First-principles data

1. 2H graphite (C), -3% [112̄0] uniaxial strain: GFN1-xTB (tight binding) computed energy gap 0.00 eV; vs experiment: unstrained C (graphite, P63/mmc): band gap = 0.0 eV (0 K)
2. Cu3Au-type Pt₃Sn: PET-OMAD-S (machine-learned potential) K0 205 GPa
3. delafossite CuAlO₂ [R3̄m], biaxially strained by -0.5% in the (0001) plane: rigid-ion Morse (force field) E_strained − E_unstrained 0.610 meV/atom, average in-plane normal stress (+ tensile, − compressive) -2.000 GPa
4. cubic Rb₂Se, at 2 GPa: DFT-PBEsol (remark: doubtful) harmonic mean of the directional hole effective masses 2.042 mₑ
5. CdCl2-type CdBr₂ [R3̄m], +3% [112̄0] uniaxial strain: DFT (LDA) electron effective mass m* 0.23 mₑ
6. TiMoN [P3m1]: RPBE (remark: doubtful: it includes the strain energy of another functional's geometry) formation energy from the elements -0.86 eV atom⁻¹
7. SrGaSnH [P3m1], under biaxial strain of +1.6% in the (0001) plane, other dimensions fixed: MACE-MPA-0 (machine-learned potential) E_strained − E_unstrained 4.042 meV/atom, average in-plane normal stress (+ tensile, − compressive) 1.765 GPa
8. rock-salt BaSe [Fm-3m], at 3 GPa: DFT (LDA) electron effective mass m* 0.36 mₑ
9. NiRhAl₂ [P4/mmm]: BLYP volume 13.3 Å3/atom
10. rock-salt BaS: PBE0 computed energy gap 3.79 eV; vs experiment: band gap = 3.81 eV (NaCl type, single crystal, 2 K, indirect, X conduction band to Γ valence band)
11. Zn2SSe [P3m1], -1.5% biaxial strain in the (0001) plane: HSE06@PBE computed smallest valence-to-conduction band gap at the same k-point 2.635 eV
12. face-centered cubic Re: MS2 volume 14.5 Å3/atom; vs experiment: Re (P63/mmc): volume = 14.71 Å³/atom (diffraction)